compound & symmetry & theory & remark & result & measured \\
\hline
RuNiAl2 & No. 123 & SevenNet-l3i5 (machine-learned potential) & - & elastic constant C44 32.24 GPa & - \\
Hg5STe4 & No. 160 & PET-OMat-S (machine-learned potential) & - & elastic constant C44 12.20 GPa; Poisson's ratio (Hill average) 0.324 & - \\
Ta2BP & R-3m & SevenNet-l3i5 (machine-learned potential) & - & elastic constant C44 109.1 GPa; Poisson's ratio (Hill average) 0.340; longitudinal speed of sound in a polycrystal 4.905 km/s; transverse speed of sound in a polycrystal 2.416 km/s; elastic Debye temperature 333.9 K & - \\
Sc2Ge2Se5 & No. 164 & rVV10 & - & elastic constant C44 15.01 GPa & - \\
ScInN2 & No. 123 & SevenNet-0 (machine-learned potential) & - & elastic constant C44 91.79 GPa; Poisson's ratio (Hill average) 0.287; longitudinal speed of sound in a polycrystal 6.959 km/s; transverse speed of sound in a polycrystal 3.804 km/s; elastic Debye temperature 547.1 K & - \\
ZnAl3C3 & No. 160 & PET-OMat-S (machine-learned potential) & - & elastic constant C44 66.91 GPa & - \\
fcc nickel & - & DFT (PBEsol) & - & elastic constant C44 153.3 GPa; largest spin moment on one atom 0.624 μB; Poisson's ratio (Hill average) 0.293; longitudinal speed of sound in a polycrystal 6.380 km/s; transverse speed of sound in a polycrystal 3.451 km/s; elastic Debye temperature 525.8 K & C44 118 GPa (fcc, single crystal, 298 K), ordered moment 0.62 μB (for Ni, neutron scattering), Poisson's ratio 0.31 (polycrystal, 295 K), longitudinal speed of sound 5630 m/s, or 5.63 km/s (from measured elastic properties), transverse speed of sound 3078 m/s (293 K, unmagnetized, hard), Debye temperature 390 K (bulk value) \\
InGaS3 & No. 155 & PET-MAD-S 1.6 (machine-learned potential) & - & elastic constant C44 18.51 GPa; Poisson's ratio (Hill average) 0.364; longitudinal speed of sound in a polycrystal 5.160 km/s; transverse speed of sound in a polycrystal 2.389 km/s; elastic Debye temperature 294.3 K & - \\
RuCuAl4 & I422 & PET-MAD-S 1.6 (machine-learned potential) & doubtful: the cell is unstable against strain in DFT & elastic constant C44 70.05 GPa & - \\
HfMoN2 & No. 187 & SevenNet-l3i5 (machine-learned potential) & - & elastic constant C44 90.18 GPa; Poisson's ratio (Hill average) 0.355; longitudinal speed of sound in a polycrystal 6.312 km/s; transverse speed of sound in a polycrystal 2.992 km/s; elastic Debye temperature 448.5 K & - \\
NaMo3S3 & No. 176 & SevenNet-0+D3(BJ) (machine-learned potential) & - & elastic constant C44 15.85 GPa & - \\
InGa2AlO6 & No. 146 & SevenNet-0 (machine-learned potential) & - & elastic constant C44 65.39 GPa; highest zone-centre vibration of the computed cell 645.0 cm⁻¹; energy of mixing from Ga3AlO6 and In3AlO6 in the R3 structure 21.29 meV/atom; Poisson's ratio (Hill average) 0.319; longitudinal speed of sound in a polycrystal 6.892 km/s; transverse speed of sound in a polycrystal 3.552 km/s & - \\
PbCdTe2 & R3m & MACE-MPA-0+D3(BJ) (machine-learned potential) & doubtful: it relaxed to a cell whose proportions differ from the given one's by over 8% & elastic constant C44 2.49 GPa; Poisson's ratio (Hill average) 0.378 & - \\
Zr2GeSi3N8 & R-3m & PET-OMat-S (machine-learned potential) & - & elastic constant C44 62.50 GPa; highest zone-centre vibration of the computed cell 897.1 cm⁻¹; energy of mixing from Ge3Si3N8 and Zr3Si3N8 in the R-3m structure 51.91 meV/atom; Poisson's ratio (Hill average) 0.366; longitudinal speed of sound in a polycrystal 7.926 km/s; transverse speed of sound in a polycrystal 3.639 km/s & - \\
InAlS3 & No. 161 & SevenNet-0 (machine-learned potential) & - & elastic constant C44 27.36 GPa; Poisson's ratio (Hill average) 0.324; longitudinal speed of sound in a polycrystal 5.407 km/s; transverse speed of sound in a polycrystal 2.761 km/s; elastic Debye temperature 340.3 K & - \\
TiTaW2 & P-3m1 & SevenNet-0 (machine-learned potential) & - & elastic constant C44 36.48 GPa; Poisson's ratio (Hill average) 0.416 & - \\
TaMoN2 & No. 164 & SevenNet-l3i5 (machine-learned potential) & - & elastic constant C44 56.60 GPa & - \\
K5Sr2Sb3 & No. 139 & DFT (PBEsol) & - & elastic constant C44 11.20 GPa & - \\
VWGe2Si2 & P4/mmm & PET-OMAD-S (machine-learned potential) & - & elastic constant C44 153.0 GPa; Poisson's ratio (Hill average) 0.196; longitudinal speed of sound in a polycrystal 6.434 km/s; transverse speed of sound in a polycrystal 3.956 km/s; elastic Debye temperature 542.5 K & - \\
Ca3Ag3Sb2As & No. 189 & PET-OMAD-S+D3(BJ) (machine-learned potential) & - & elastic constant C44 46.02 GPa; highest zone-centre vibration of the computed cell 239.1 cm⁻¹ & - \\
ScGa3O6 & No. 148 & DFT (PBEsol) & - & elastic constant C44 60.14 GPa; highest zone-centre vibration of the computed cell 662.3 cm⁻¹; energy of mixing from Ga2O3 and Sc2O3 in the R-3 structure 24.20 meV/atom; Poisson's ratio (Hill average) 0.289; longitudinal speed of sound in a polycrystal 7.232 km/s; transverse speed of sound in a polycrystal 3.939 km/s & - \\
TiCrN2 & No. 123 & MACE-MPA-0 (machine-learned potential) & - & elastic constant C44 67.49 GPa & - \\
In2Ga2Sb3P & No. 160 & SevenNet-l3i5 (machine-learned potential) & - & elastic constant C44 15.89 GPa; highest zone-centre vibration of the computed cell 327.6 cm⁻¹; Poisson's ratio (Hill average) 0.285; Vickers hardness (empirical estimate) 2.752 GPa; longitudinal speed of sound in a polycrystal 3.410 km/s; transverse speed of sound in a polycrystal 1.871 km/s & - \\
SnSi5 & No. 119 & PET-MAD-S 1.6 (machine-learned potential) & - & elastic constant C44 56.88 GPa & - \\